According to diffusion Monte Carlo on cohesion (with LDA's fixed nodes), ordered Ba<sub>0.75</sub>Ca<sub>0.25</sub>O in Amm2, No. 38 has a cohesive energy E<sub>coh</sub> from diffusion quantum Monte Carlo of 5.06 eV atom⁻¹.
According to r²SCAN, Cr3 Pt3 Ti2 in Pmmm, No. 47 has a shear modulus of elasticity of 98 GPa and an E of 248 GPa.
According to r²SCAN, As3 Co1 Mn3 Rh2 in Amm2, No. 38 has a maximum on-site magnetic moment of 3.91 Bohr magnetons, a spontaneous magnetization of 0.93 T, an abs((N_↑ − N_↓)/(N_↑ + N_↓)) at E<sub>F</sub> of 5 % and an E(lowest non-FM order) − E(FM) of 10 meV per magnetic atom.
At the r2SCAN+DMFT at 600 K with a fixed double counting, paramagnetic level, Fe8Al in I4/mmm shows a PM-state E<sub>gap</sub> (DMFT) of 0.0 eV, a largest instantaneous local magnetic moment along one axis from DMFT of 2.41 Bohr magnetons and a largest screened local moment along one axis from paramagnetic DMFT of 1.92 Bohr magnetons.
In the lab, Nb5Si3 (I4/mcm) shows a volume of 16.03 Å³/atom (diffraction). At the r²SCAN level, Nb<sub>5</sub>Si<sub>3</sub> (pentaniobium trisilicide) in I4/mcm, No. 140 shows a mean atomic volume of 16 Å³/atom.
At the HSE06 level, As1 N3 Th3 in R-3, No. 148 shows a computed minimum direct band gap of 1.09 eV.
At the HSE06 level, ordered Sc<sub>0.125</sub>Ga<sub>0.875</sub>N in Cm, No. 8 shows a computed band gap E<sub>g</sub> of 3.4 eV.
According to r²SCAN, Cu1 Ni4 Sc1 in F-43m, No. 216 (remark: the magnetic order is undecided) has a net spin moment of 0.1 μ_B/atom.
At the r²SCAN level, B6 Co21 Mn2 in Fm-3m, No. 225 shows a shear modulus of elasticity of 89 GPa and an E of 232 GPa.
According to r²SCAN, a (100) slab of H5 K2 Ni1 in P4/mmm, No. 123 has a γ<sub>surf</sub> of 0.3 J/m^2.
According to r²SCAN, a (103) slab of Ge2 Mn2 Y1 in I4/mmm, No. 139 has a work function φ of 3.9 eV.
At the r²SCAN level, the (350) surface of Cs2PdBi2 in Cmcm shows a γ<sub>surf</sub> of 0.2 J/m^2.
At the r2SCAN+rVV10 level, Ce1 Ga3 Pd2 in P6/mmm, No. 191 shows a shear modulus of elasticity of 59 GPa and an E of 151 GPa.
According to r²SCAN, the (111) surface of CoIr5 in Cmmm has a γ<sub>surf</sub> of 2.8 J/m^2.
According to r2SCAN+U, with HSE06's ε∞, spinel cobalt manganite has a top of the phonon spectrum at Γ with the LO–TO correction applied of 721 cm^-1.
At the r²SCAN level, B2 Co2 Er1 in I4/mmm, No. 139 shows an E<sub>form</sub> of -0.6 eV atom⁻¹.
According to r2SCAN+rVV10, a (110) slab of PtO (platinous oxide) in P4<sub>2</sub>/mmc, No. 131 has a γ<sub>surf</sub> of 1.6 J/m^2.
According to r2SCAN+U, Cu1 F6 Pb1 in P-1, No. 2 has a maximum on-site magnetic moment of 0.82 Bohr magnetons, a spontaneous magnetization of 0.00 T and an E(lowest non-FM order) − E(FM) of -1 meV per magnetic atom.
According to r2SCAN+rVV10, a (101) slab of Cl5 K1 in P-1, No. 2 has a γ<sub>surf</sub> of 0.1 J/m^2.
At the HSE06 level, cotunnite-type calcium dihydride in Pnma, No. 62 shows a computed minimum direct band gap of 4.87 eV.
At the r²SCAN level, a (21-34) slab of La3 O6 Y1 in R-3, No. 148 shows an ionization potential (IP) of 4.3 eV.
At the r2SCAN+rVV10 level, Cu1 Mn1 P2 Se6 in C2, No. 5 shows a computed band gap E<sub>g</sub> of 0.0 eV.
At the r²SCAN level, As3 Mg4 Rb1 in P4/mmm, No. 123 shows a net spin moment of 0.0 μ_B/atom.
According to r²SCAN, Pt1 Y3 in Pnma, No. 62 has an E<sub>form</sub> of -0.8 eV atom⁻¹.
According to r2SCAN+rVV10, a (001) slab of Br1 I2 Si1 in C2/m, No. 12 has a γ<sub>surf</sub> of 0.1 J/m^2.
At the r2SCAN+U level, VWO4 in Pbcn shows a density of 7.79 g/cm³, a signed distance to the hull of all other phases (positive above) of 51 meV atom⁻¹ and a DOS(E<sub>F</sub>) of 0.06 per eV per atom.
At the r²SCAN level, the (01-12) surface of Zr2MnFe3 in R-3m shows a γ<sub>surf</sub> of 2.4 J/m^2.
At the HSE06 level, β-anhydrous magnesium sulfate shows a computed band gap E<sub>g</sub> of 7.9 eV.
According to r2SCAN+rVV10, Ba2 H10 Mg3 in C2/m, No. 12 has an E<sub>form</sub> of -0.5 eV atom⁻¹.
According to r²SCAN, a (11-20) slab of Al4 Ir2 Mn1 in R-3m, No. 166 has a work function φ of 4.7 eV.
According to r2SCAN+U, Fe3B7O13I in R3c has an E<sub>form</sub> of -2.3 eV atom⁻¹.
At the r²SCAN level, a (110) slab of orthorhombic iron disilicide (spin polarisation off) shows a γ<sub>surf</sub> of 1.9 J/m^2.